First-principles data

Calculations on C54 RuAl₂ (-2% uniaxial strain along [100]) with PET-MAD-S 1.6 (machine-learned potential) (remark: without LO-TO splitting) yield a top optical phonon of 476 cm-1.

With DFT (PBE), we obtain for Ba₂TiSnO₆ (Fm3̄m, No. 225) (remark: without LO-TO splitting) a top optical phonon of 717 cm-1.

In the lab, AlSb (F-43m) shows a highest zone-centre phonon of 319 cm⁻¹ (infrared reststrahlen reflectivity). With DFT (PBEsol), we obtain for wurtzite AlSb (P63mc) (remark: without LO-TO splitting) a top optical phonon of 320 cm-1.

When MgSiO3 (R-3) is measured, the highest zone-centre phonon is 802 cm⁻¹ (powder, 293 K, Raman spectroscopy). With WC, we obtain for MgSiO₃ (R32, No. 155) (remark: without LO-TO splitting) a top optical phonon of 818 cm-1.

Calculations on BaAgBi (P6₃/mmc, No. 194) (at 1.5 GPa) with DFT (PBEsol) (remark: without LO-TO splitting) yield a top optical phonon of 137 cm-1.

Calculations on Sr₂TeO₅ (C2/c, No. 15) with SevenNet-0 (machine-learned potential) (remark: without LO-TO splitting) yield a top optical phonon of 678 cm-1.

With MACE-MPA-0 (machine-learned potential), we obtain for Ru₃IrO₈ (P2/m, No. 10) (remark: without LO-TO splitting) a top optical phonon of 605 cm-1.

Calculations on Sn₂GeSi (P4̄m2, No. 115) (+1% biaxial strain in the (001) plane) with PBE+D3(BJ) (remark: without LO-TO splitting) yield a top optical phonon of 325 cm-1.